formula; space group; case; functional; result; experimental value
magnesium dioxide; No. 166; -; PBEsol; "cell length a 3.170 Å; c 10.39 Å; mass density 3.103 g cm⁻³; average nearest-neighbor distance 1.679 Å; separation of the closest pair of atoms 1.478 Å"; MgO2 (Pa-3): density 3.3 g/cm³
normal spinel dizinc stannate; -; -; PBE; atomic volume 12 Å³/atom; -
TaNbTeSe7; P1; -; PBE+SOC; near-Fermi-level density of states (DOS, window half-width ≈ 0.4 eV) 0.285 states/eV per atom; -
InGa₂Sb₃; No. 8; neutral point defect Ga_Sb (next to 2 Ga and 2 In), 30-site supercell; B3LYP; maximum local spin moment 0.112 Bohr magnetons; -
alpha-diantimony tritelluride; -; -; PBE+D3(BJ); "cell length a 4.278 Å; c 30.08 Å"; a = 4.269, c = 30.465 Å (295 K, synchrotron powder diffraction)
AlSb; Cmcm; (100) surface, 8.2 Å film; PBE+D4+SOC; work function 4.5 eV; AlSb (zincblende, F-43m): work function 4.86 eV
HgMnO₃; No. 221; -; PBE; cell length a 3.803 Å; -
Ba3Zr2SnO9; Cmmm; -; PBEsol; theoretical electronic band gap 3.5 eV; -